compound	symmetry	system	functional	remark	result	measured
Ag₃RhCu₆	Pm	-	DFT-PBEsol	-	formation energy from the elements 0.13 eV/atom	-
MgCrO₄	P2₁/c	-	DFT (r2SCAN)	without LO-TO splitting	ω_max(Γ) 1061 cm⁻¹	-
Hf₂ZrRuN₄	P6̄m2	-	r2SCAN+D3(BJ)-ATM+SOC	-	mean density of states in a window of roughly ±0.2 eV centred on EF 0.514 states/eV per atom	-
NaNCO	R3̄	lattice fixed to that of AgNCO	DFT (LDA)	-	theoretical min. direct gap 4.959 eV	-
In₂Bi₂Se₅	P3̄m1	(0001) biaxial strain, ε∥ = -4.5%, ε⊥ = 0	BEEF-vdW	-	strain energy 32.07 meV atom⁻¹; half-trace of the in-plane stress tensor (compression negative) -4.412 GPa	-
ordered W₀.₅Mo₀.₅Pt	Cmmm	-	PET-OMAD-S (machine-learned potential)	-	isotropic shear modulus μ (Hill approximation) 155.0 GPa; VRH-averaged elastic modulus E 395.6 GPa; Poisson's ratio (Voigt–Reuss–Hill average) 0.277; speed of sound (longitudinal, polycrystalline) 5.193 km/s; isotropic aggregate VS 2.886 km/s; Debye characteristic temperature from elastic data 388.5 K	-
Pd₇In	I4/mmm	-	v2-sregTM	-	mean density of states in a window of roughly ±0.2 eV centred on EF 1.227 states/eV per atom	-
cubic LaAlO₃	-	-	MS2	-	V/N 10.9 Å^3/atom	volume = 11.08 Å³/atom (diffraction)
Fe2C	I4/mcm	on the lattice of Fe2B	DFT-PBEsol	-	theoretical E_gap 0.00 eV	-
ordered NbW₀.₅Mo₀.₅	P4/mmm	-	MACE-MPA-0 (machine-learned potential)	without LO-TO splitting	ω_max(Γ) 256 cm⁻¹	-
MgPb3SnS5	R3m	-	PBE0-1/3	-	theoretical E_gap 1.41 eV	-
MgHg₂STe₂	P3m1	-	hybrid DFT (HSE06)	doubtful: it includes the strain energy of another functional's geometry	formation energy from the elements -0.57 eV/atom	-